Compound, Symmetry, System, experiment, Functional, Remark, Result
ordered W₀.₅Mo₀.₅O₃, -, 2D sheet, -, DFT-HSE06, doubtful, electron affinity χ 6.76 eV
Ge3Si13, Cm, -2% uniaxial strain along [100], -, PBE0@PBE, -, theoretical min. direct gap 1.690 eV
Cr₂O₁₀P₂Rh, P2₁/c, -, -, DFT-r2SCAN, -, "theoretical gap between occupied and unoccupied bands at the sampled k-points (may overestimate the band gap, reported as 0 below 0.1 eV) 0.45 eV"
Ag2PbSnS4, C2/m, -1.6% uniaxial strain along [100], -, PET-MAD-S 1.6 (machine-learned potential), -, E(ε) − E(0) 0.891 meV atom⁻¹; uniaxial normal stress (compression negative) -0.841 GPa
L10 FePt, P4/mmm, -, "ordered moment 2.8 μB (for Fe, by neutron diffraction, on a bulk sample)", WC, -, density of electronic states g(E) within roughly 0.2 eV on either side of the Fermi level 0.638 states/eV per atom; mean Fermi velocity ⟨vF⟩ 5.098 10⁵ m/s; electron spin polarization in an energy window around EF -33.38 %; highest spin magnetic moment among all atomic sites 2.883 Bohr magnetons
Co₅Pd₃, P6̄m2, uniaxial strain ε = +1% along [0001], -, DFT-PBE, -, strain averaged over the two transverse directions -0.257 %
Br₃N₃Ni₂Sc₂, P6̄m2, -, -, PET-OMat-S (machine-learned potential), -, lowest zone-centre optic mode frequency (negative when imaginary) -193.3 cm-1
ordered In₀.₅Al₀.₅Bi, P4̄m2, (001) in-plane biaxial strain of +0.8%, -, rSCAN, -, E(ε) − E(0) 0.782 meV atom⁻¹; mean in-plane stress σ∥ (positive = tensile) 0.441 GPa
CuInPd, P3m1, lattice parameters set to AuCuIn values, -, DFT (LDA), -, density of electronic states g(E) within roughly 0.2 eV on either side of the Fermi level 0.381 states/eV per atom; mean Fermi velocity ⟨vF⟩ 8.262 10⁵ m/s
InNPSc, P3m1, -, -, LDA (VWN), -, theoretical band-gap energy 0.66 eV
HfS3, -, sheet, -, DFT-PBEsol, -, hole effective mass (harmonic mean over directions) 0.445 m_0
Bi₂SbScTe₆, R3m, (0001) in-plane biaxial strain of +2.4%, -, DFT (LDA), -, CBM effective mass 0.27 m_0
BC₂N, Pmm2, -, -, HSE06@PBE, -, theoretical min. direct gap 3.107 eV
L12 Al₃Lu, Pm3̄m, -, -, DFT-PBE, without LO-TO splitting, highest Γ-point phonon frequency 275 cm-1
zinc-blende BN, -, -, "highest zone-centre phonon 1056 cm⁻¹ (zinc blende (cubic), Raman scattering)", DFT-PBEsol, without LO-TO splitting, highest Γ-point phonon frequency 1047 cm-1
SSe, P2, P = 3 GPa, -, revPBE+D3, -, theoretical min. direct gap 0.543 eV
AlAs₆Ga₅, C222, -, -, DFT-PBEsol, -, CBM effective mass 0.03 m_0
Se₄VZr, Pc, -, -, DFT-PBE, -, net spin moment 0.17 μB per atom
Al₂AsGa₂P₃, Pm, (100) in-plane biaxial strain of +2.4%, -, HSE06@PBE, -, theoretical band-gap energy 1.88 eV
ordered In₀.₅Al₀.₅Sb, P3m1, uniaxial strain ε = -1% along [112̄0], -, DFT-HSE06, -, theoretical min. direct gap 0.905 eV
AgIn₂Sn₂, I4/mmm, uniaxial strain ε = +2% along [110], -, DFT-PBEsol, doubtful, E(ε) − E(0) 1.282 meV atom⁻¹
orthorhombic GeNi, -, (010) in-plane biaxial strain of +2%, unstrained GeNi (Pnma): volume 13.40 Å³/atom (diffraction), DFT-PBE, -, mean atomic volume 13.9 Å^3/atom
ordered GeSe₀.₅Te₀.₅, P4/mmm, P = 1 GPa, -, DFT-PBEsol, -, lowest zone-centre optic mode frequency (negative when imaginary) -94.81 cm-1
AgY, Cmcm, -, -, PET-MAD-S 1.6 (machine-learned potential), without LO-TO splitting, highest Γ-point phonon frequency 147 cm-1